DFT results

In the lab, unstrained TiSe2 (P-3m1) shows a volume of 21.80 Å³/atom (diffraction). We ran rVV10 on 1T-TiSe2 (-2.4% uniaxial strain along [1-100]) and found that its atomic volume is 22.2 Å³ per atom. As measured, unstrained C1 Si1 (R3m) has a volume of 10.34 Å³/atom (diffraction). When C1 Si1 (space group #65) (-0.8% biaxial strain in the (001) plane) is calculated with r²SCAN+D3(BJ), the atomic volume is 14.1 Å³ per atom. We ran DFT-r2SCAN on As1 Li2 Mg2 P1 (space group #115) (2 + 2 superlattice) and found that its atomic volume is 18.6 Å³ per atom. We ran WC on Rb4 S1 Se1 (space group #123) (+0.5% biaxial strain in the (001) plane) and found that its atomic volume is 40.2 Å³ per atom. When N5 Nb1 Ta2 V2 (space group #156) is calculated with PET-OMAD-S (machine-learned potential), the atomic volume is 9.8 Å³ per atom. We ran SevenNet-0 (machine-learned potential) on Ag6 Se6 Te1 (space group #166) and found that its atomic volume is 24.8 Å³ per atom. We ran DFT (LDA) on Al1 B3 Ga1 N5 (space group #160) and found that its atomic volume is 7.7 Å³ per atom. When In3Ga (space group Pm-3m) is calculated with DFT (LDA), the atomic volume is 22.8 Å³ per atom. Experiment gives Mg1 Pt3 (P4/mmm) a volume of 14.00 Å³/atom (diffraction). When Mg1 Pt3 (space group #221) is calculated with optB86b-vdW, the atomic volume is 15.3 Å³ per atom. We ran DFT-r2SCAN on H6 Na1 Os1 Y1 (space group #216) and found that its atomic volume is 9.6 Å³ per atom. When Al1 Fe1 Hf1 Ir1 (space group #216) is calculated with revTPSS, the atomic volume is 14.3 Å³ per atom. When Li2ZnBr3Cl (space group Cm) is calculated with PET-OMAD-S+D3(BJ) (machine-learned potential), the atomic volume is 23.8 Å³ per atom. When As1 Ge1 Os2 Y1 (space group #107) is calculated with MACE-MPA-0 (machine-learned potential), the atomic volume is 17.9 Å³ per atom. We ran DFT-PBEsol on MoRu5Si4 (space group P4/mmm) and found that its atomic volume is 12.7 Å³ per atom. We ran DFT-PBEsol on Ag1 Hg1 Li1 Si1 Te4 (space group #82) and found that its atomic volume is 30.0 Å³ per atom. When Fe2 Ge1 Mn4 Si1 (space group #115) (at 16 GPa) is calculated with DFT-PBEsol, the atomic volume is 10.3 Å³ per atom.